First-principles data

crystal  symmetry  system  method  result  experiment
intermetallic Sr₄PdCu₃  Pmm2  -  DFT (r2SCAN)  r2SCAN plasma frequency 3.62 eV; line resistivity at 8 nm linewidth and 300 K (square cross-section, r2SCAN) 18.3 micro-ohm cm; phonon-limited resistivity at 77 K from the Ziman formula (r2SCAN) 3.48 micro-ohm cm; r2SCAN Drude scattering time τ at room temperature 22.2 fs; temperature coefficient of resistivity (TCR) due to electron-phonon scattering at room temperature, calculated with r2SCAN 0.345 % per K; maximum-to-minimum directional resistivity ratio 3.32  -
intermetallic K₃In₄Bi₄  Immm  -  DFT (r2SCAN)  r2SCAN plasma frequency 3.21 eV; line resistivity at 8 nm linewidth and 300 K (square cross-section, r2SCAN) 96.9 micro-ohm cm; phonon-limited resistivity at 77 K from the Ziman formula (r2SCAN) 20.86 micro-ohm cm; τ_Drude(300 K) 5.51 fs; temperature coefficient of resistivity (TCR) due to electron-phonon scattering at room temperature, calculated with r2SCAN 0.336 % per K; resistivity anisotropy ρ_max/ρ_min (r2SCAN) 1.73  -
intermetallic Zr₆ZnSn  Pm3̄  -  the bands' velocities (r2SCAN, with PBEsol's spin-orbit correction)  r2SCAN plasma frequency 3.37 eV  -
ScNiGe (scandium nickel germanide)  Pnma  -  DFT (r2SCAN)  r2SCAN plasma frequency 3.56 eV; τ_Drude(300 K) 11.5 fs; temperature coefficient of the phonon-limited resistivity at room temperature 0.365 % per K; maximum-to-minimum directional resistivity ratio 2.36; ρph(300 K) along the most conductive axis 21.58 micro-ohm cm  -
BiPtSe (bismuth platinum selenide)  P2₁3  -  DFT (r2SCAN)  r2SCAN plasma frequency 3.44 eV; line resistivity at 8 nm linewidth and 300 K (square cross-section, r2SCAN) 80.4 micro-ohm cm; phonon-limited resistivity at 77 K from the Ziman formula (r2SCAN) 9.05 micro-ohm cm; r2SCAN Drude scattering time τ at room temperature 8.9 fs; temperature coefficient of resistivity (TCR) due to electron-phonon scattering at room temperature, calculated with r2SCAN 0.348 % per K; maximum-to-minimum directional resistivity ratio 1.00  -
HfTa₂AlC₂ (hafnium tantalum aluminum carbide)  P6₃/mmc  -  the bands' velocities (r2SCAN, with PBEsol's spin-orbit correction)  r2SCAN plasma frequency 3.62 eV  -
intermetallic Ho₁₁Ni₄Al₉  Cmmm  -  DFT (r2SCAN)  r2SCAN plasma frequency 2.60 eV; line resistivity at 8 nm linewidth and 300 K (square cross-section, r2SCAN) 33.6 micro-ohm cm; phonon-limited resistivity at 77 K from the Ziman formula (r2SCAN) 9.18 micro-ohm cm; r2SCAN Drude scattering time τ at room temperature 13.3 fs; temperature coefficient of the phonon-limited resistivity at room temperature 0.360 % per K; resistivity anisotropy ρ_max/ρ_min (r2SCAN) 5.67  -
HfRhGe (hafnium rhodium germanide)  P6̄2m  -  the bands' velocities (r2SCAN, with PBEsol's spin-orbit correction)  r2SCAN plasma frequency 2.83 eV  -
NaAc3Se4  Cmmm  spin-orbit: if heavy  the bands' velocities (r2SCAN, with PBEsol's spin-orbit correction)  r2SCAN plasma frequency 3.33 eV  -
ScCuSi (scandium copper silicide)  Pnma  -  DFT (r2SCAN)  r2SCAN plasma frequency 2.09 eV; line resistivity at 8 nm linewidth and 300 K (square cross-section, r2SCAN) 71.9 micro-ohm cm; phonon-limited resistivity at 77 K from the Ziman formula (r2SCAN) 5.64 micro-ohm cm; r2SCAN Drude scattering time τ at room temperature 22.6 fs; temperature coefficient of the phonon-limited resistivity at room temperature 0.392 % per K; resistivity anisotropy ρ_max/ρ_min (r2SCAN) 2.21  -
L21 Ni₂HfAl  -  -  the bands' velocities (r2SCAN, with PBEsol's spin-orbit correction)  r2SCAN plasma frequency 4.61 eV  -
Er₄GaS₂ (erbium gallium sulfide)  Cmcm  -  DFT (r2SCAN)  r2SCAN plasma frequency 2.55 eV; line resistivity at 8 nm linewidth and 300 K (square cross-section, r2SCAN) 78.5 micro-ohm cm; phonon-limited electrical resistivity at 77 K from the Ziman formula 18.91 micro-ohm cm; r2SCAN Drude scattering time τ at room temperature 8.0 fs; temperature coefficient of resistivity (TCR) due to electron-phonon scattering at room temperature, calculated with r2SCAN 0.350 % per K; resistivity anisotropy ρ_max/ρ_min (r2SCAN) 3.15  -
YIr₃P (yttrium iridium phosphide)  I4mm  -  the bands' velocities (r2SCAN, with PBEsol's spin-orbit correction)  r2SCAN plasma frequency 3.29 eV  -
ZrTa₂N (zirconium tantalum nitride)  P4/nmm  -  DFT (r2SCAN)  r2SCAN plasma frequency 4.63 eV; line resistivity at 8 nm linewidth and 300 K (square cross-section, r2SCAN) 41.9 micro-ohm cm; phonon-limited resistivity at 77 K from the Ziman formula (r2SCAN) 5.30 micro-ohm cm; r2SCAN Drude scattering time τ at room temperature 6.9 fs; temperature coefficient of resistivity (TCR) due to electron-phonon scattering at room temperature, calculated with r2SCAN 0.373 % per K; resistivity anisotropy ρ_max/ρ_min (r2SCAN) 1.48  -
C15 CaAl₂  -  -  DFT (r2SCAN)  r2SCAN plasma frequency 6.01 eV; line resistivity at 8 nm linewidth and 300 K (square cross-section, r2SCAN) 27.1 micro-ohm cm; phonon-limited resistivity at 77 K from the Ziman formula (r2SCAN) 1.00 micro-ohm cm; r2SCAN Drude scattering time τ at room temperature 13.4 fs; temperature coefficient of resistivity (TCR) due to electron-phonon scattering at room temperature, calculated with r2SCAN 0.389 % per K; resistivity anisotropy ρ_max/ρ_min (r2SCAN) 1.00  -
intermetallic NdAg₈Zn₄  I4/mmm  -  DFT (r2SCAN)  r2SCAN plasma frequency 5.51 eV; line resistivity at 8 nm linewidth and 300 K (square cross-section, r2SCAN) 29.9 micro-ohm cm; phonon-limited resistivity at 77 K from the Ziman formula (r2SCAN) 3.12 micro-ohm cm; τ_Drude(300 K) 10.5 fs; temperature coefficient of resistivity (TCR) due to electron-phonon scattering at room temperature, calculated with r2SCAN 0.346 % per K; resistivity anisotropy ρ_max/ρ_min (r2SCAN) 1.02  -
intermetallic Mg₆Ag₅Tl  P4/mmm  spin-orbit: if heavy  the bands' velocities (r2SCAN, with PBEsol's spin-orbit correction)  r2SCAN plasma frequency 7.00 eV  -
intermetallic Y₄NiAu₃  Pmm2  -  the bands' velocities (r2SCAN, with PBEsol's spin-orbit correction)  r2SCAN plasma frequency 3.59 eV  -
Sc₅CO₅  C2/m  -  DFT (r2SCAN)  r2SCAN plasma frequency 3.34 eV; line resistivity at 8 nm linewidth and 300 K (square cross-section, r2SCAN) 33.8 micro-ohm cm; phonon-limited electrical resistivity at 77 K from the Ziman formula 0.96 micro-ohm cm; r2SCAN Drude scattering time τ at room temperature 18.2 fs; temperature coefficient of resistivity (TCR) due to electron-phonon scattering at room temperature, calculated with r2SCAN 0.496 % per K; resistivity anisotropy ρ_max/ρ_min (r2SCAN) 1.77  -
Zr5AlSb3  P63/mcm  -  the bands' velocities (r2SCAN, with PBEsol's spin-orbit correction)  r2SCAN plasma frequency 2.15 eV  -
Nb₂ReB₂ (niobium rhenium boride)  P4/mbm  -  the bands' velocities (r2SCAN, with PBEsol's spin-orbit correction)  r2SCAN plasma frequency 4.25 eV  -
intermetallic Li₇In₂  P3̄m1  -  DFT (r2SCAN)  r2SCAN plasma frequency 5.65 eV; line resistivity at 8 nm linewidth and 300 K (square cross-section, r2SCAN) 31.5 micro-ohm cm; phonon-limited electrical resistivity at 77 K from the Ziman formula 3.64 micro-ohm cm; r2SCAN Drude scattering time τ at room temperature 7.1 fs; temperature coefficient of resistivity (TCR) due to electron-phonon scattering at room temperature, calculated with r2SCAN 0.370 % per K; resistivity anisotropy ρ_max/ρ_min (r2SCAN) 1.34  -
moncheite (PtTe₂)  -  -  the bands' velocities (r2SCAN, with PBEsol's spin-orbit correction)  r2SCAN plasma frequency 3.39 eV  plasma energy 3.43 eV (in the basal plane, 10 K, Drude-Lorentz fit to infrared conductivity)
intermetallic ScNi₂  Fd3̄m  -  DFT (r2SCAN)  r2SCAN plasma frequency 3.44 eV; line resistivity at 8 nm linewidth and 300 K (square cross-section, r2SCAN) 41.1 micro-ohm cm; phonon-limited resistivity at 77 K from the Ziman formula (r2SCAN) 3.95 micro-ohm cm; r2SCAN Drude scattering time τ at room temperature 15.5 fs; temperature coefficient of the phonon-limited resistivity at room temperature 0.367 % per K; resistivity anisotropy ρ_max/ρ_min (r2SCAN) 1.00  -